r2SCAN predicts that BaPdAs (P-6m2) has an average volume per atom of 26 Å3/atom.

PBEsol predicts that Mg5SSe4 (Immm) has an average volume per atom of 20 Å3/atom.

MACE-MPA-0 (machine-learned potential) predicts that ScHfIrPd (F-43m) has an average volume per atom of 18 Å3/atom.

r2SCAN predicts that tetragonal Fe5NiGa2 (I4/mmm, tetragonal) (-2% biaxial strain in the (100) plane) has an average volume per atom of 12 Å3/atom.

r2SCAN+D3(BJ) predicts that trigonal HfTiSi2C4 (P3m1, trigonal) has an average volume per atom of 12 Å3/atom.

PBEsol gives tetragonal Co2IrSi3 (P4/mmm, tetragonal) an average volume per atom of 11 Å3/atom.

PET-MAD-S 1.6 (machine-learned potential) gives InGa5As6 (P-4m2) an average volume per atom of 24 Å3/atom.

rev-vdW-DF2 predicts that In6NP4As (P3m1) has an average volume per atom of 25 Å3/atom.

PBEsol predicts that trigonal RbLi2ScAs2 (P-3m1, trigonal) has an average volume per atom of 22 Å3/atom.

r2SCAN gives TaIrGe (F-43m) an average volume per atom of 18 Å3/atom.

In the lab, Mo2NiB2 (Immm) shows a volume of 10.23 Å³/atom (diffraction). r2SCAN gives Mo2NiB2 (Immm) an average volume per atom of 10 Å3/atom.

GFN1-xTB (tight binding) predicts that In2PAs (R3m) (+2% biaxial strain in the (0001) plane) has an average volume per atom of 28 Å3/atom.

AM05 predicts that tetragonal MgZrCu (P4/nmm, tetragonal) has an average volume per atom of 18 Å3/atom.

MACE-MPA-0 (machine-learned potential) predicts that orthorhombic TaTiCN (Imm2, orthorhombic) has an average volume per atom of 11 Å3/atom.

OFR2 gives monoclinic Ba4SnSiO8 (Pm, monoclinic) an average volume per atom of 18 Å3/atom.

BLYP predicts that tetragonal Rb2MnCl4Br2 (I4/mmm, tetragonal) has an average volume per atom of 31 Å3/atom.

r2SCAN+SOC gives rhombohedral ordered Mg0.4Cd0.6Se (R-3m, rhombohedral) an average volume per atom of 22 Å3/atom.

MEAM (force field) gives Co7Al (Fm-3m) an average volume per atom of 12 Å3/atom.

PET-OMAD-S+D3(BJ) (machine-learned potential) gives tetragonal Zn2GeSiSb4 (I-4, tetragonal) an average volume per atom of 27 Å3/atom.

MACE-MPA-0 (machine-learned potential) gives tetragonal SrLaZr2O6 (I-42m, tetragonal) an average volume per atom of 14 Å3/atom.

SevenNet-0 (machine-learned potential) predicts that cubic K2TaRuO6 (Fm-3m, cubic) (remark: not the ground state) has an average volume per atom of 13 Å3/atom.

PBEsol gives tetragonal Li2AgAsS4 (I-42m, tetragonal) an average volume per atom of 20 Å3/atom.

r2SCAN predicts that tetragonal Al2TeSe4 (I4/m, tetragonal) (-3% uniaxial strain along [110]) has an average volume per atom of 26 Å3/atom.

Experimentally, unstrained NaH2N (Fddd) has a volume of 11.79 Å³/atom (diffraction). rVV10 predicts that NaH2N (P-421m) (-1.5% biaxial strain in the (001) plane) has an average volume per atom of 10 Å3/atom.